With PBEsol, we obtain for Zr3Pt2NiSi3 (P3m1) a theoretical VBM–CBM gap of 0.95 eV.

With evGW0@PBEsol, we obtain for Ba3GeO (Pnma) (+3.6% shear strain between [001] and [100]) a theoretical VBM–CBM gap of 0.41 eV. In experiments on unstrained Ba3GeO (orthorhombic inverse perovskite, Pnma), the band gap is 0.58 eV (ceramic, 300 K, diffuse reflectance).

Calculations on Bi2SbTe4 (Imma) with PBEsol yield an E_form of -0.12 eV per atom.

With TPSS, we obtain for In6WO12 (R-3) (+1.2% uniaxial strain along [0001]) a cell volume per atom of 12.7 A^3/atom. As measured, unstrained In6WO12 (R-3) has a volume of 12.19 Å³/atom (diffraction).

Calculations on CaTiIrAl (P4/nmm) (-0.5% biaxial strain in the (110) plane) with r2SCAN yield a length of lattice vector a of 4.626 Å, a unit cell dimension c of 6.441 Å, a density of 7.402 g/cm^3, an average nearest-neighbor distance of 2.746 Å, a minimum first-shell distance around Ti of 2.716 Å and a first-shell Ti bond distance (max.) of 2.862 Å.

Calculations on Mn3Si (P63/mmc) (spins 120° order) with r2SCAN yield a density of states N(E) averaged over approximately E_F ± 0.2 eV of 0.338 states/eV per atom and a maximum atom-resolved spin moment of 3.215 Bohr magnetons. Experimentally, Mn3Si (Fm-3m) has an ordered moment of 1.72 μB (single crystal, for Mn, single-crystal neutron diffraction).

With r2SCAN, we obtain for SrPbMo2O8 (I-4) (+1.6% uniaxial strain along [001], other dimensions held) an E_strain of 0.913 meV atom⁻¹ and a σ (uniaxial, tension positive) of 1.593 GPa.

Calculations on LaMoN2 (R-3m) with MACE-MPA-0 (machine-learned potential) yield a cell volume per atom of 13.3 A^3/atom.

Calculations on PtCo2 (Fd-3m) with PBEsol yield a cell volume per atom of 12.0 A^3/atom.

With MACE-MPA-0+D3(BJ) (machine-learned potential), we obtain for BiInOS2 (P4/nmm) a bulk modulus of 72 GPa.

Calculations on CsCl-type RhIn (Pm-3m) (+0.5% biaxial strain in the (110) plane) with SevenNet-0 (machine-learned potential) yield an E_strain of 0.525 meV atom⁻¹ and a ⟨σ_∥⟩ (tension positive) of 0.979 GPa.

Calculations on ZrCrSb (Pnma) with PBEsol+SOC yield a maximum atom-resolved spin moment of 2.800 Bohr magnetons and a maximum absolute local orbital moment of 0.003 Bohr magnetons.